With DFT-LDA, we obtain for cubic KB<sub>6</sub> (potassium hexaboride) (space group Pm-3m) a volume per atom of 10.3 Å^3/atom.
Calculations on covellite copper(II) sulfide with HSEsol yield a volume per atom of 16.5 Å^3/atom. When it is measured, the volume is 16.82 Å³/atom (55 K, diffraction).
With HSEsol, we obtain for EuZnGeS4 (space group Fddd) a volume per atom of 22.5 Å^3/atom. Experimentally, it has a volume of 23.04 Å³/atom (296 K, diffraction).
Calculations on wurtz-kesterite Li<sub>2</sub>ZnSnSe<sub>4</sub> with r2SCAN+D3 yield a volume per atom of 24.3 Å^3/atom. Experimentally, it has a volume of 24.45 Å³/atom (296 K, diffraction).
Calculations on K2PdSe10 (space group Pbam) with BLYP (remark: it relaxed far from the starting structure) yield a volume per atom of 40.8 Å^3/atom.
Calculations on monoclinic CaAl<sub>4</sub>O<sub>7</sub> (calcium dialuminate) (space group C2/c) with DFT (PBEsol) yield a volume per atom of 12.4 Å^3/atom. Measurements on it find a volume of 12.42 Å³/atom (295 K, diffraction).
Calculations on low-temperature argyrodite Ag<sub>8</sub>SnSe<sub>6</sub> with DFT (PBE) (remark: it relaxed far from the starting structure) yield a volume per atom of 24.0 Å^3/atom. Measurements on it find a volume of 22.80 Å³/atom (diffraction).
Calculations on monoclinic cupric oxide with DFT-LDA yield a volume per atom of 10.3 Å^3/atom. When CuO (C2/c) is measured, the volume is 9.85 Å³/atom (diffraction).
Calculations on monoclinic ICl (iodine monochloride) (space group P2<sub>1</sub>/c) with revTPSS (remark: it relaxed far from the starting structure) yield a volume per atom of 58.8 Å^3/atom. In experiments on ICl (P21/c), the volume is 35.72 Å³/atom (diffraction).
With PET-OMat (a learned potential that was trained on PBE), at its own relaxed structure and not DFT's, we obtain for C14 ScMn<sub>2</sub> (space group P6<sub>3</sub>/mmc) a volume per atom of 14.0 Å^3/atom.
Calculations on orthorhombic Bi<sub>2</sub>Fe<sub>4</sub>O<sub>9</sub> (space group Pbam) with DFT (PBEsol) yield a volume per atom of 13.2 Å^3/atom. Experimentally, it has a volume of 13.34 Å³/atom (diffraction).
With r2SCAN+rVV10, we obtain for D88 pentatitanium trisilicide a volume per atom of 15.2 Å^3/atom. Experiment gives it a volume of 15.57 Å³/atom (diffraction).
With r2SCAN meta-GGA, we obtain for triclinic LiSrAl<sub>3</sub>N<sub>4</sub> (strontium lithium nitridoaluminate) (space group P-1) a volume per atom of 11.5 Å^3/atom.
Calculations on columbite cobalt niobate with HSEsol yield a volume per atom of 11.0 Å^3/atom. Experiment gives it a volume of 11.32 Å³/atom (diffraction).
With DFT-LDA, we obtain for cubic NdB<sub>6</sub> (neodymium hexaboride) (space group Pm-3m) a volume per atom of 9.7 Å^3/atom. As measured, it has a volume of 10.05 Å³/atom (diffraction).
With HSE06 hybrid DFT, we obtain for monoclinic Pb<sub>2</sub>O<sub>3</sub> (lead sesquioxide) (space group P2<sub>1</sub>/c) a volume per atom of 15.5 Å^3/atom. Experiment gives it a volume of 15.28 Å³/atom (diffraction).
Calculations on CsCl-type ammonium chloride (space group P-43m) with DFT-LDA yield a volume per atom of 8.5 Å^3/atom.
With vdW-DF-cx, we obtain for orthorhombic gadolinium aluminate a volume per atom of 10.4 Å^3/atom. Measurements on GdAlO3 (Pnma) find a volume of 10.38 Å³/atom (295 K, diffraction).
With r2SCAN meta-GGA, we obtain for rock-salt LaP (space group Fm-3m) a volume per atom of 28.0 Å^3/atom. In the lab, it shows a volume of 27.18 Å³/atom (diffraction).
With DFT (PBE), we obtain for orpiment (As2S3) (space group P21/c) (remark: it relaxed far from the starting structure) a volume per atom of 29.3 Å^3/atom. Experimentally, it has a volume of 23.38 Å³/atom (diffraction).
Calculations on NaCl-type barium oxide with PBE+D3 yield a volume per atom of 21.1 Å^3/atom.
Calculations on CsB3O5 (space group P212121) with PBE+D3 yield a volume per atom of 13.8 Å^3/atom. Measurements on it find a volume of 13.49 Å³/atom (diffraction).
With revPBE+D3, we obtain for tetragonal pentamolybdenum trisilicide (space group I4/mcm) a volume per atom of 13.7 Å^3/atom. When it is measured, the volume is 14.17 Å³/atom (diffraction).
With r2SCAN+D3, we obtain for monoclinic Na<sub>2</sub>In<sub>2</sub>GeS<sub>6</sub> (space group Cc) a volume per atom of 24.9 Å^3/atom. In the lab, Na2In2GeS6 (Cc) shows a volume of 25.07 Å³/atom (293 K, diffraction).